Relaxed structures from a DFT study of Ce on Mg's site in MgO (Fm-3m)

They can include metastable forms and reference structures, such as a clean host or a free molecule. Learned potentials proposed many of the starting structures, and made any amorphous part.

A periodic cell (CeMg38O39, charge +1, net moment 1 μB), relaxed in HSE06 with forces of up to 0.26 eV/Å left:
78
Lattice="-6.306 4.204 6.306 -6.306 -6.306 4.204 6.306 4.204 6.306" pbc="T T T"
O -2.095 -2.095 2.09
Mg -2.173 0.002 2.166
O 0.001 0.001 2.247
Mg -4.131 -4.137 4.196
O -4.189 -2.088 4.192
Mg -2.096 -2.092 4.204
Mg -4.208 -0.006 4.212
O -2.115 0.005 4.216
Mg 0.001 0.009 4.244
O -4.208 2.108 4.208
Mg -2.093 2.101 4.208
O 0.001 2.117 4.213
Mg 2.095 2.101 4.208
O -4.208 -4.213 6.293
O -6.305 -2.092 6.306
Mg -4.208 -2.1 6.289
O -2.115 -2.112 6.286
Mg -6.305 -0.045 6.312
O -4.189 -0.018 6.309
Mg -2.096 -0.015 6.298
O 0.001 0.003 6.291
O -6.305 1.952 6.304
Mg -4.131 2.032 6.305
O -2.082 2.084 6.307
Mg 0.001 2.106 6.293
O 2.085 2.084 6.307
Mg -6.305 -4.137 6.369
Mg -2.172 -2.107 8.335
Mg 0.001 0.065 8.336
O -8.389 -2.109 8.387
Mg -6.305 -2.096 8.409
O -4.221 -2.109 8.387
Mg -8.399 -0.01 8.405
O -6.305 -0.016 8.421
Mg -4.211 -0.01 8.405
O -2.096 -0.011 8.411
O -4.208 2.109 8.396
Mg -2.093 2.108 8.402
O 0.001 2.114 8.386
Mg 2.095 2.108 8.402
O -2.083 4.207 8.419
Mg 0.001 4.193 8.398
O 2.085 4.207 8.419
Mg -6.305 2.033 8.472
Mg -4.131 4.206 8.472
Mg 0.001 6.236 10.438
O -10.36 -2.104 10.506
Mg -8.359 -2.104 10.505
O -6.305 -2.104 10.505
Mg -4.251 -2.104 10.505
O -2.25 -2.104 10.506
O -8.389 0.014 10.5
Mg -6.305 -0.008 10.514
O -4.221 0.014 10.5
Mg -2.173 0.067 10.502
O 0.001 0.147 10.504
O -6.305 2.095 10.517
Mg -4.208 2.112 10.509
O -2.115 2.116 10.498
Mg 0.001 2.144 10.494
O -4.189 4.21 10.522
Mg -2.096 4.198 10.518
O 0.001 4.191 10.5
O -2.096 6.311 10.514
Mg -8.399 -0.003 12.599
O -6.305 -0.02 12.594
Mg -4.211 -0.003 12.599
O -2.096 -0.009 12.599
Mg -6.305 2.089 12.564
O -4.189 2.093 12.591
Mg -2.096 2.104 12.595
Mg -4.208 4.19 12.604
O -2.115 4.186 12.615
Mg -2.173 6.236 12.611
O -6.305 2.097 14.561
Mg -4.131 2.097 14.641
O -4.208 4.193 14.717
Ce -6.305 2.101 16.808

A periodic cell (CeMg38O39, net moment 2 μB), relaxed in HSE06:
78
Lattice="-6.306 4.204 6.306 -6.306 -6.306 4.204 6.306 4.204 6.306" pbc="T T T"
O -2.097 -2.096 2.093
Mg -2.174 0.003 2.168
O 0.001 0.004 2.254
Mg -4.129 -4.136 4.195
O -4.19 -2.086 4.192
Mg -2.096 -2.091 4.203
Mg -4.207 -0.006 4.212
O -2.114 0.005 4.218
Mg 0.001 0.011 4.245
O -4.206 2.104 4.207
Mg -2.093 2.102 4.207
O 0.001 2.12 4.214
Mg 2.095 2.102 4.207
O -4.207 -4.21 6.294
O -6.305 -2.09 6.306
Mg -4.207 -2.1 6.289
O -2.114 -2.111 6.284
Mg -6.305 -0.046 6.314
O -4.19 -0.019 6.309
Mg -2.096 -0.014 6.298
O 0.001 0.003 6.288
O -6.305 1.945 6.306
Mg -4.129 2.03 6.306
O -2.08 2.085 6.305
Mg 0.001 2.105 6.292
O 2.082 2.085 6.305
Ce -6.304 4.203 6.304
Mg -6.305 -4.134 6.368
Mg -2.175 -2.109 8.334
Mg 0.001 0.066 8.332
O -8.385 -2.107 8.388
Mg -6.305 -2.093 8.409
O -4.224 -2.108 8.388
Mg -8.399 -0.009 8.405
O -6.305 -0.015 8.423
Mg -4.211 -0.009 8.405
O -2.097 -0.01 8.408
O -4.207 2.107 8.399
Mg -2.094 2.107 8.402
O 0.001 2.115 8.384
Mg 2.095 2.107 8.402
O -2.08 4.205 8.419
Mg 0.001 4.192 8.399
O 2.082 4.205 8.419
Mg -6.305 2.033 8.476
Mg -4.13 4.206 8.473
Mg 0.001 6.232 10.438
O -10.35 -2.104 10.505
Mg -8.356 -2.104 10.506
O -6.305 -2.104 10.506
Mg -4.254 -2.104 10.506
O -2.26 -2.104 10.505
O -8.386 0.014 10.502
Mg -6.305 -0.007 10.515
O -4.224 0.013 10.502
Mg -2.175 0.068 10.502
O 0.001 0.152 10.501
O -6.305 2.095 10.519
Mg -4.208 2.113 10.509
O -2.114 2.118 10.499
Mg 0.001 2.144 10.493
O -4.19 4.209 10.523
Mg -2.096 4.198 10.518
O 0.001 4.187 10.501
O -2.097 6.308 10.513
Mg -8.399 -0.004 12.6
O -6.305 -0.021 12.593
Mg -4.211 -0.004 12.601
O -2.098 -0.006 12.6
Mg -6.305 2.087 12.562
O -4.19 2.093 12.59
Mg -2.096 2.104 12.595
Mg -4.208 4.19 12.604
O -2.114 4.184 12.614
Mg -2.175 6.234 12.612
O -6.305 2.094 14.553
Mg -4.129 2.096 14.64
O -4.207 4.194 14.713

A periodic cell (CeMg38O39), relaxed in HSE06 with forces of up to 0.10 eV/Å left:
78
Lattice="-6.306 4.204 6.306 -6.306 -6.306 4.204 6.306 4.204 6.306" pbc="T T T"
O -2.107 -2.099 2.099
Mg -2.133 0.007 2.128
O 0.065 0.007 2.312
Mg -4.14 -4.158 4.202
O -4.19 -2.083 4.193
Mg -2.101 -2.089 4.199
Mg -4.198 -0.002 4.205
O -2.107 0.004 4.209
O -4.187 2.095 4.188
Mg -2.092 2.101 4.203
O -0.001 2.125 4.217
Mg 2.096 2.101 4.204
Mg 0.011 0.013 4.258
Mg -6.303 -4.171 6.346
O -4.202 -4.199 6.304
O -6.311 -2.102 6.302
Mg -4.209 -2.103 6.287
O -2.129 -2.107 6.273
Mg -6.305 -0.064 6.315
O -4.189 -0.014 6.304
Mg -2.103 -0.01 6.297
O -0.001 0.015 6.285
O -6.322 1.896 6.329
Mg -4.152 2.067 6.298
O -2.086 2.088 6.304
Mg -0.002 2.104 6.295
O 2.078 2.079 6.306
O 0.001 4.203 6.304
Mg -2.164 -2.105 8.346
Mg -0.002 0.051 8.342
O -8.394 -2.106 8.393
Mg -6.311 -2.101 8.402
O -4.238 -2.105 8.372
Mg -8.402 -0.009 8.408
O -6.305 -0.022 8.428
Mg -4.21 -0.007 8.401
O -2.105 0.007 8.404
O -4.2 2.099 8.401
Mg -2.096 2.109 8.403
O 0.001 2.116 8.383
Mg 2.096 2.107 8.404
O -2.066 4.204 8.437
Mg 0.006 4.197 8.409
O 2.089 4.203 8.414
Mg -6.302 2.05 8.468
Mg -4.148 4.209 8.455
Mg -8.343 -2.096 10.515
Mg -4.272 -2.102 10.498
O -2.327 -2.101 10.45
O -8.377 0.024 10.504
Mg -6.303 -0.002 10.514
O -4.225 0.02 10.502
Mg -2.154 0.038 10.502
O 0.033 0.159 10.481
O -6.303 2.092 10.517
Mg -4.201 2.113 10.509
O -2.108 2.105 10.503
Mg 0.005 2.141 10.493
O -4.171 4.207 10.538
Mg -2.091 4.197 10.52
O 0.007 4.192 10.503
O -2.098 6.303 10.507
Mg 0.008 6.265 10.459
O -10.291 -2.06 10.565
Mg -6.313 2.094 12.547
Mg -8.402 -0.003 12.603
O -6.304 -0.02 12.597
Mg -4.207 -0.004 12.599
O -2.1 -0.005 12.602
O -4.195 2.092 12.596
Mg -2.106 2.098 12.604
Mg -4.206 4.185 12.611
O -2.117 4.179 12.618
Mg -2.172 6.247 12.608
Ce -0.018 8.349 12.594
O -6.36 2.14 14.493
Mg -4.173 2.087 14.685
O -4.204 4.192 14.713

A periodic cell (CeMg38O39, net moment 2 μB), relaxed in HSE06:
78
Lattice="-6.306 4.204 6.306 -6.306 -6.306 4.204 6.306 4.204 6.306" pbc="T T T"
O -2.105 -2.092 2.098
Mg -2.138 0.013 2.128
O 0.064 -0.053 2.303
Mg -4.134 -4.142 4.198
O -4.18 -2.073 4.189
Mg -2.096 -2.087 4.196
Mg -4.197 -0.001 4.204
O -2.104 0.006 4.209
O -4.189 2.089 4.189
Mg -2.093 2.101 4.205
O -0.001 2.116 4.205
Mg 2.096 2.1 4.203
Mg 0.011 0.004 4.253
O 3.994 4.149 6.239
Mg -6.314 -4.177 6.329
O -4.207 -4.201 6.305
O -6.312 -2.103 6.302
Mg -4.213 -2.102 6.286
O -2.13 -2.106 6.271
Mg -6.311 -0.062 6.319
O -4.196 -0.011 6.304
Mg -2.106 -0.006 6.298
O -0.004 0.017 6.282
Mg -4.17 2.068 6.294
O -2.091 2.09 6.301
Mg -0.004 2.105 6.291
O 2.071 2.074 6.303
O 0.002 4.202 6.302
Mg 2.042 4.195 6.293
O -6.366 1.89 6.365
Mg -2.17 -2.105 8.338
Mg 0 0.061 8.34
O -8.395 -2.109 8.397
Mg -6.31 -2.105 8.4
O -4.237 -2.107 8.373
Mg -8.402 -0.012 8.407
O -6.304 -0.032 8.433
Mg -4.208 -0.007 8.404
O -2.107 0.003 8.408
O -4.197 2.098 8.397
Mg -2.095 2.106 8.402
O 0.001 2.127 8.373
Mg 2.098 2.109 8.4
O -2.067 4.206 8.435
Mg 0.005 4.202 8.408
O 2.09 4.205 8.41
Mg -6.304 2.036 8.468
Mg -4.135 4.206 8.468
O 0.059 0.205 10.446
Ce -12.608 -2.102 10.506
Mg -8.344 -2.097 10.515
O -8.376 0.026 10.503
Mg -6.301 -0.006 10.516
O -4.214 0.009 10.504
Mg -2.136 0.028 10.511
O -6.301 2.083 10.526
Mg -4.2 2.105 10.508
O -2.11 2.109 10.502
Mg 0.006 2.158 10.488
O -4.173 4.205 10.535
Mg -2.091 4.2 10.522
O 0.008 4.2 10.506
O -2.093 6.303 10.505
Mg 0.014 6.273 10.478
O -10.296 -2.045 10.57
Mg -8.399 -0.001 12.604
O -6.302 -0.017 12.603
Mg -4.209 -0.004 12.6
O -2.112 0.008 12.614
Mg -6.315 2.095 12.554
O -4.2 2.091 12.598
Mg -2.107 2.098 12.602
Mg -4.207 4.184 12.611
O -2.123 4.17 12.618
Mg -2.17 6.238 12.611
O -6.371 2.158 14.504
Mg -4.168 2.085 14.679
O -4.198 4.191 14.71

A periodic cell (CeMg38O39, charge -2), relaxed in HSE06:
78
Lattice="-6.306 4.204 6.306 -6.306 -6.306 4.204 6.306 4.204 6.306" pbc="T T T"
O -2.055 -2.064 2.094
Mg -2.121 0.007 2.131
O 0.014 0.011 2.263
Mg -4.161 -4.176 4.113
O -4.202 -2.094 4.18
Mg -2.103 -2.103 4.188
Mg -4.194 -0.01 4.204
O -2.107 -0.006 4.217
Mg 0 0.002 4.242
O -4.2 2.087 4.203
Mg -2.11 2.1 4.214
O -0.002 2.117 4.22
Mg 2.099 2.103 4.197
O -4.195 -4.205 6.301
O -6.303 -2.071 6.339
Mg -4.209 -2.117 6.276
O -2.137 -2.116 6.251
Mg -6.293 -0.041 6.308
O -4.186 -0.03 6.303
Mg -2.084 -0.026 6.308
O 0.018 -0.017 6.292
O -6.289 1.935 6.302
Mg -4.141 2.025 6.312
O -2.05 2.052 6.304
Mg 0.012 2.086 6.298
O 2.088 2.123 6.263
Mg -2.04 4.18 6.317
O 0.005 4.191 6.298
Mg -6.308 -4.153 6.371
O -3.967 4.032 6.463
Mg -2.169 -2.117 8.344
O -8.389 -2.102 8.402
Mg -6.304 -2.098 8.409
O -4.225 -2.1 8.383
Mg -8.364 0.016 8.379
O -6.297 -0.012 8.424
Mg -4.206 -0.01 8.407
O -2.105 -0.005 8.398
Mg 0.082 0.026 8.366
Mg -6.294 2.081 8.437
O -4.207 2.067 8.438
Mg -2.091 2.087 8.406
O 0.014 2.103 8.393
Mg 2.129 2.133 8.374
O -2.053 4.191 8.441
Mg 0.01 4.184 8.4
O 2.093 4.199 8.412
Mg -4.142 4.195 8.47
Mg -4.245 -2.101 10.499
O -2.268 -2.097 10.505
O -8.388 -0.006 10.493
Mg -6.305 -0.012 10.507
O -4.226 0.005 10.514
Mg -2.169 0.048 10.511
O -6.307 2.085 10.518
Mg -4.211 2.101 10.512
O -2.14 2.133 10.505
Mg -0.011 2.146 10.508
O -4.196 4.201 10.524
Mg -2.095 4.196 10.512
O 0.014 4.178 10.494
Mg -0.004 6.225 10.451
O -2.13 6.269 10.509
O -0.159 0.223 10.674
O -6.303 -0.056 12.564
Mg -8.408 -0.013 12.596
Mg -4.211 -0.005 12.622
O -2.132 -0.005 12.643
Mg -6.317 2.068 12.555
O -4.199 2.096 12.598
Mg -2.099 2.098 12.604
Mg -4.172 4.213 12.578
O -2.067 4.184 12.576
Mg -2.127 6.274 12.605
O -6.469 1.916 14.478
O -4.035 4.359 14.554
Mg -4.162 2.17 14.677
Ce -6.21 2.198 16.707

A periodic cell (CeMg38O39, charge -2, net moment 2 μB), relaxed in HSE06:
78
Lattice="-6.306 4.204 6.306 -6.306 -6.306 4.204 6.306 4.204 6.306" pbc="T T T"
O -2.054 -2.061 2.088
Mg -2.113 0.009 2.122
O 0.044 0.039 2.295
Mg -4.171 -4.189 4.112
O -4.199 -2.095 4.18
Mg -2.104 -2.101 4.185
Mg -4.193 -0.007 4.204
O -2.107 -0.002 4.214
O -4.205 2.099 4.209
Mg -2.11 2.103 4.216
O -0.001 2.122 4.227
Mg 2.097 2.1 4.195
Mg 0.004 0.006 4.254
O -2.14 -2.118 6.247
O -4.203 -4.213 6.287
O -6.303 -2.073 6.34
Mg -4.209 -2.12 6.271
Mg -6.287 -0.05 6.303
O -4.174 -0.035 6.304
Mg -2.08 -0.029 6.309
O 0.018 -0.015 6.297
O -6.259 1.907 6.266
Mg -4.132 2.023 6.317
O -2.047 2.045 6.308
Mg 0.014 2.085 6.303
O 2.092 2.123 6.267
Mg -2.036 4.181 6.315
O 0.005 4.193 6.298
Mg -6.315 -4.148 6.375
O -3.951 4.024 6.469
Mg -2.172 -2.125 8.336
O -8.39 -2.101 8.403
Mg -6.307 -2.097 8.41
O -4.231 -2.104 8.373
Mg -8.364 0.015 8.379
O -6.295 -0.009 8.421
Mg -4.201 -0.014 8.406
O -2.089 -0.014 8.406
Mg 0.085 0.014 8.38
Mg -6.292 2.087 8.425
O -4.2 2.061 8.438
Mg -2.084 2.085 8.408
O 0.015 2.103 8.394
Mg 2.128 2.135 8.377
O -2.049 4.191 8.442
Mg 0.012 4.184 8.398
O 2.097 4.204 8.412
Mg -4.133 4.188 8.47
Mg -0.009 6.227 10.441
Mg -4.253 -2.097 10.494
O -2.295 -2.065 10.47
O -8.388 -0.001 10.491
Mg -6.306 -0.007 10.502
O -4.233 0.011 10.511
Mg -2.175 0.057 10.517
O -6.307 2.089 10.51
Mg -4.213 2.104 10.514
O -2.142 2.135 10.507
Mg -0.009 2.147 10.507
O -4.19 4.201 10.528
Mg -2.093 4.196 10.514
O 0.016 4.176 10.488
O -2.135 6.267 10.501
O -0.173 0.233 10.682
Mg -6.316 2.07 12.55
O -6.303 -0.056 12.559
Mg -8.41 -0.014 12.589
Mg -4.212 0 12.621
O -2.137 -0.003 12.648
O -4.2 2.099 12.6
Mg -2.103 2.102 12.608
Mg -4.172 4.215 12.582
O -2.068 4.19 12.579
Mg -2.12 6.284 12.603
O -6.481 1.912 14.464
O -4.039 4.356 14.563
Mg -4.174 2.171 14.691
Ce -6.253 2.147 16.758

A periodic cell (CeMg38O39, charge -2, net moment 2 μB), relaxed in HSE06:
78
Lattice="-6.306 4.204 6.306 -6.306 -6.306 4.204 6.306 4.204 6.306" pbc="T T T"
O -2.119 -2.108 2.102
Mg -2.133 0.011 2.127
O 0.005 -0.141 2.348
Mg -4.181 -4.179 4.203
O -4.186 -2.077 4.193
Mg -2.105 -2.097 4.197
Mg -4.2 0.002 4.21
O -2.116 0.001 4.219
O -4.188 2.081 4.185
Mg -2.096 2.1 4.202
O 0.001 2.111 4.187
Mg 2.098 2.101 4.201
Mg 0.002 -0.003 4.255
Mg -6.306 -4.216 6.274
O -4.191 -4.188 6.313
O -6.306 -2.109 6.292
Mg -4.201 -2.109 6.291
O -2.118 -2.108 6.28
Mg -6.305 -0.074 6.333
O -4.185 -0.03 6.307
Mg -2.105 -0.009 6.303
O 0.002 0.038 6.261
Mg -4.183 2.073 6.298
O -2.077 2.079 6.298
Mg 0.002 2.106 6.281
O 2.08 2.08 6.299
O -3.953 4.201 6.304
Mg -2.032 4.201 6.302
O 0.001 4.202 6.302
O -6.304 1.837 6.459
Mg 0.001 0.07 8.329
O 0.001 2.154 8.349
O -8.382 -2.107 8.384
Mg -6.305 -2.117 8.389
O -4.229 -2.106 8.382
Mg -2.13 -2.114 8.372
Mg -8.405 -0.01 8.409
Mg -4.204 -0.009 8.409
O -2.12 0.004 8.399
O -4.184 2.095 8.408
Mg -2.099 2.108 8.398
Mg 2.102 2.108 8.398
Mg -4.173 4.213 8.432
O -2.075 4.204 8.425
Mg 0.001 4.215 8.419
O 2.078 4.204 8.424
O -6.305 -0.058 8.459
Mg -6.304 2.028 8.478
O -0.001 0.26 10.351
Mg -4.271 -2.104 10.505
O -2.35 -2.102 10.504
O -8.384 0.018 10.509
Mg -6.305 -0.008 10.526
O -4.226 0.019 10.509
Mg -2.123 0.028 10.509
O -6.305 2.061 10.546
Mg -4.199 2.107 10.504
O -2.119 2.128 10.5
Mg 0.001 2.173 10.475
O -4.186 4.205 10.526
Mg -2.103 4.207 10.516
O 0.002 4.208 10.517
O -2.115 6.286 10.492
Mg 0.002 6.317 10.537
Mg -8.401 -0.003 12.605
O -6.305 -0.013 12.62
Mg -4.208 -0.002 12.606
O -2.114 0.016 12.621
Mg -6.306 2.102 12.553
O -4.188 2.097 12.587
Mg -2.104 2.096 12.598
Mg -4.198 4.195 12.609
O -2.118 4.175 12.614
Mg -2.121 6.276 12.604
O -6.307 2.243 14.458
Mg -4.175 2.087 14.68
O -4.184 4.207 14.706
Ce -6.305 2.101 16.81

A periodic cell (CeMg38O39, charge +2), relaxed in DD-RSH-CAM with forces of up to 0.16 eV/Å left:
78
Lattice="-6.306 4.204 6.306 -6.306 -6.306 4.204 6.306 4.204 6.306" pbc="T T T"
O -2.092 -2.091 2.087
Mg -2.193 0.002 2.187
O 0.001 -0.001 2.174
Mg -4.11 -4.117 4.196
O -4.196 -2.092 4.194
Mg -2.093 -2.093 4.207
Mg -4.21 -0.01 4.211
O -2.108 0.004 4.211
Mg 0.001 0.007 4.244
O -4.212 2.111 4.213
Mg -2.091 2.101 4.209
O 0.001 2.107 4.209
Mg 2.093 2.101 4.209
O -4.212 -4.216 6.289
O -6.305 -2.1 6.302
Mg -4.21 -2.096 6.29
O -2.108 -2.109 6.29
Mg -6.305 -0.047 6.31
O -4.196 -0.013 6.307
Mg -2.093 -0.013 6.294
O 0.001 -0.002 6.297
O -6.305 2.022 6.302
Mg -4.11 2.011 6.306
O -2.087 2.093 6.308
Mg 0.001 2.112 6.29
O 2.089 2.092 6.307
Ce -6.305 4.203 6.306
O 4.128 4.202 6.302
Mg -6.305 -4.119 6.391
Mg -2.194 -2.108 8.315
Mg 0.001 0.088 8.316
O -8.394 -2.11 8.396
Mg -6.305 -2.092 8.416
O -4.216 -2.11 8.396
Mg -8.398 -0.011 8.404
O -6.305 -0.011 8.41
Mg -4.212 -0.011 8.404
O -2.091 -0.015 8.414
O -4.212 2.113 8.393
Mg -2.092 2.11 8.403
O 0.001 2.109 8.397
Mg 2.094 2.11 8.403
O -2.088 4.208 8.411
Mg 0.001 4.191 8.391
O 2.09 4.208 8.412
Mg -6.305 2.011 8.49
Mg -4.11 4.206 8.492
Mg 0.001 6.216 10.416
O -10.432 -2.104 10.505
Mg -8.359 -2.104 10.506
O -6.305 -2.104 10.506
Mg -4.251 -2.104 10.506
O -8.394 0.006 10.499
Mg -6.305 -0.015 10.517
O -4.216 0.006 10.5
Mg -2.193 0.087 10.502
O 0.001 0.075 10.505
O -6.305 2.1 10.509
Mg -4.211 2.111 10.514
O -2.108 2.111 10.5
Mg 0.001 2.144 10.497
O -4.196 4.208 10.517
Mg -2.093 4.194 10.517
O 0.001 4.197 10.505
O -2.092 6.314 10.519
Mg -8.398 -0.003 12.598
O -6.305 -0.008 12.598
Mg -4.212 -0.003 12.598
O -2.092 -0.012 12.595
Mg -6.305 2.092 12.562
O -4.196 2.095 12.596
Mg -2.093 2.108 12.596
Mg -4.211 4.191 12.6
O -2.108 4.191 12.613
Mg -2.194 6.215 12.612
O -6.305 2.099 14.63
Mg -4.11 2.096 14.62
O -4.212 4.189 14.72

A periodic cell (CeMg38O39, charge +1, net moment 1 μB), relaxed in DD-RSH-CAM:
78
Lattice="-6.306 4.204 6.306 -6.306 -6.306 4.204 6.306 4.204 6.306" pbc="T T T"
O -2.096 -2.095 2.092
Mg -2.18 0.002 2.173
O 0.001 0.001 2.261
Mg -4.124 -4.13 4.195
O -4.187 -2.087 4.192
Mg -2.095 -2.091 4.206
Mg -4.209 -0.008 4.212
O -2.117 0.005 4.216
Mg 0.001 0.01 4.244
O -4.208 2.106 4.208
Mg -2.092 2.102 4.208
O 0.001 2.121 4.213
Mg 2.094 2.102 4.208
O -4.207 -4.212 6.293
O -6.305 -2.09 6.309
Mg -4.209 -2.098 6.289
O -2.117 -2.111 6.285
Mg -6.305 -0.046 6.313
O -4.187 -0.019 6.309
Mg -2.095 -0.015 6.295
O 0.001 0.006 6.288
O -6.305 1.936 6.304
Mg -4.124 2.024 6.306
O -2.082 2.083 6.306
Mg 0.001 2.108 6.29
O 2.084 2.083 6.306
Mg -6.305 -4.129 6.375
Mg -2.18 -2.108 8.328
Mg 0.001 0.072 8.327
O -8.388 -2.109 8.386
Mg -6.305 -2.092 8.411
O -4.222 -2.109 8.386
Mg -8.398 -0.011 8.405
O -6.305 -0.015 8.424
Mg -4.212 -0.011 8.405
O -2.096 -0.011 8.41
O -4.207 2.109 8.398
Mg -2.092 2.109 8.402
O 0.001 2.114 8.383
Mg 2.094 2.109 8.402
O -2.082 4.207 8.421
Mg 0.001 4.191 8.396
O 2.084 4.207 8.421
Mg -6.305 2.026 8.48
Mg -4.124 4.206 8.479
Mg 0.001 6.227 10.432
O -10.344 -2.104 10.505
Mg -8.358 -2.104 10.506
O -6.305 -2.104 10.506
Mg -4.252 -2.104 10.506
O -2.266 -2.104 10.506
O -8.388 0.016 10.501
Mg -6.305 -0.01 10.517
O -4.222 0.016 10.501
Mg -2.18 0.074 10.502
O 0.001 0.162 10.503
O -6.305 2.092 10.519
Mg -4.209 2.113 10.512
O -2.117 2.117 10.498
Mg 0.001 2.145 10.494
O -4.187 4.21 10.522
Mg -2.095 4.196 10.518
O 0.001 4.188 10.498
O -2.096 6.31 10.514
Mg -8.398 -0.003 12.599
O -6.305 -0.023 12.594
Mg -4.212 -0.003 12.599
O -2.096 -0.008 12.599
Mg -6.305 2.089 12.563
O -4.187 2.093 12.591
Mg -2.095 2.106 12.595
Mg -4.209 4.189 12.601
O -2.117 4.185 12.615
Mg -2.18 6.228 12.612
Ce 0.001 8.406 12.609
O -6.305 2.097 14.545
Mg -4.124 2.096 14.634
O -4.208 4.193 14.716

A periodic cell (CeMg38O39), relaxed in DD-RSH-CAM with forces of up to 0.13 eV/Å left:
78
Lattice="-6.306 4.204 6.306 -6.306 -6.306 4.204 6.306 4.204 6.306" pbc="T T T"
O -2.104 -2.104 2.094
Mg -2.137 0.002 2.129
O 0.004 -0.005 2.34
Mg -4.128 -4.164 4.194
O -4.191 -2.093 4.194
Mg -2.101 -2.088 4.202
Mg -4.203 -0.004 4.208
O -2.128 0.005 4.224
O -4.204 2.102 4.202
Mg -2.097 2.102 4.204
O 0.001 2.13 4.222
Mg 2.098 2.102 4.205
Mg 0.002 0.011 4.259
O -4.202 -4.208 6.298
O -6.305 -2.094 6.303
Mg -4.202 -2.103 6.294
O -2.126 -2.11 6.28
Mg -6.305 -0.036 6.308
O -4.193 -0.014 6.307
Mg -2.103 -0.017 6.3
O 0 0.01 6.28
O -6.299 1.949 6.302
Mg -4.13 2.057 6.303
O -2.073 2.076 6.305
Mg 0.001 2.099 6.296
O 2.074 2.075 6.305
Mg -6.303 -4.158 6.377
Mg 0.001 0.033 8.334
O -8.379 -2.105 8.376
Mg -6.305 -2.094 8.4
O -4.232 -2.104 8.376
Mg -2.13 -2.107 8.377
Mg -8.401 -0.01 8.402
O -6.305 -0.01 8.421
Mg -4.209 -0.01 8.403
O -2.106 -0.003 8.404
O -4.199 2.1 8.401
Mg -2.094 2.105 8.404
O 0.001 2.112 8.384
Mg 2.096 2.106 8.404
Mg -4.169 4.206 8.435
O -2.076 4.203 8.429
Mg 0.001 4.194 8.407
O 2.077 4.202 8.43
Mg -6.305 2.059 8.479
Mg 0.003 6.262 10.44
O -10.261 -2.108 10.498
Mg -8.337 -2.105 10.504
O -6.304 -2.103 10.506
Mg -4.273 -2.105 10.504
O -2.352 -2.106 10.499
Ce -0.004 -2.096 10.512
O -8.379 0.022 10.502
Mg -6.306 -0.001 10.514
O -4.233 0.022 10.502
Mg -2.18 0.039 10.502
O 0.005 0.157 10.487
O -6.305 2.085 10.53
Mg -4.203 2.116 10.507
O -2.112 2.11 10.5
Mg 0.001 2.138 10.495
O -4.175 4.209 10.531
Mg -2.1 4.201 10.514
O 0.002 4.191 10.502
O -2.099 6.306 10.509
Mg -8.4 -0.003 12.604
O -6.305 -0.031 12.589
Mg -4.209 -0.003 12.604
O -2.1 -0.004 12.603
Mg -6.305 2.085 12.553
O -4.177 2.094 12.583
Mg -2.102 2.102 12.6
Mg -4.201 4.187 12.607
O -2.11 4.192 12.613
Mg -2.178 6.262 12.608
O -6.302 2.095 14.475
Mg -4.177 2.097 14.684
O -4.197 4.203 14.709

A periodic cell (CeMg38O39, charge -2), relaxed in DD-RSH-CAM with forces of up to 0.16 eV/Å left:
78
Lattice="-6.306 4.204 6.306 -6.306 -6.306 4.204 6.306 4.204 6.306" pbc="T T T"
O -2.033 -2.039 2.08
Mg -2.053 0.026 2.077
O 0.097 0.052 2.381
Mg -4.17 -4.19 4.095
O -4.197 -2.085 4.169
Mg -2.105 -2.092 4.175
Mg -4.182 -0.005 4.194
O -2.102 -0.002 4.216
O -4.181 2.063 4.186
Mg -2.11 2.097 4.215
O -0.005 2.135 4.238
Mg 2.095 2.101 4.194
Mg 0.01 0.006 4.279
O -2.173 -2.112 6.218
O -4.197 -4.203 6.302
Mg -4.215 -2.121 6.27
Mg -6.289 -0.047 6.302
O -4.181 -0.02 6.3
Mg -2.097 -0.027 6.308
O 0.013 -0.013 6.3
O -6.306 1.881 6.256
O -2.052 2.048 6.304
Mg -4.163 2.071 6.304
Mg 0.008 2.082 6.307
O 2.075 2.121 6.258
Mg -2.034 4.188 6.326
O 0.004 4.192 6.295
Mg -6.317 -4.177 6.367
O -6.306 -2.058 6.354
O -3.911 4.068 6.55
O -8.399 -2.105 8.409
Mg -6.311 -2.098 8.405
O -4.245 -2.098 8.359
Mg -2.165 -2.119 8.353
Mg -8.357 0.02 8.374
O -6.297 -0.008 8.43
Mg -4.204 -0.008 8.404
O -2.114 0.006 8.391
Mg 0.065 -0.031 8.39
Mg -6.275 2.13 8.409
O -4.201 2.052 8.449
Mg -2.093 2.089 8.407
O 0.011 2.096 8.387
Mg 2.135 2.145 8.366
Mg 0.014 4.185 8.407
O 2.102 4.196 8.401
Mg -4.154 4.186 8.49
O -2.029 4.186 8.466
O -2.33 -2.105 10.414
Mg -4.254 -2.101 10.483
O -8.381 0.008 10.489
Mg -6.304 -0.004 10.499
O -4.224 0.009 10.51
Mg -2.135 0.029 10.513
O -6.306 2.082 10.521
Mg -4.206 2.096 10.519
O -2.142 2.127 10.508
Mg -0.007 2.15 10.504
Mg -2.089 4.194 10.517
O 0.026 4.171 10.483
O -2.156 6.245 10.5
Mg 0.003 6.262 10.47
O -4.175 4.193 10.558
O -0.135 0.269 10.717
O -6.296 -0.078 12.54
Mg -6.329 2.058 12.535
Mg -8.411 -0.012 12.601
Mg -4.209 -0.014 12.615
O -4.202 2.09 12.605
Mg -2.105 2.094 12.613
Mg -4.164 4.211 12.597
O -2.066 4.175 12.578
Mg -2.127 6.281 12.584
O -2.142 0.002 12.651
O -6.561 1.877 14.38
O -4.001 4.398 14.552
Mg -4.227 2.139 14.714
Ce -6.238 2.142 16.758
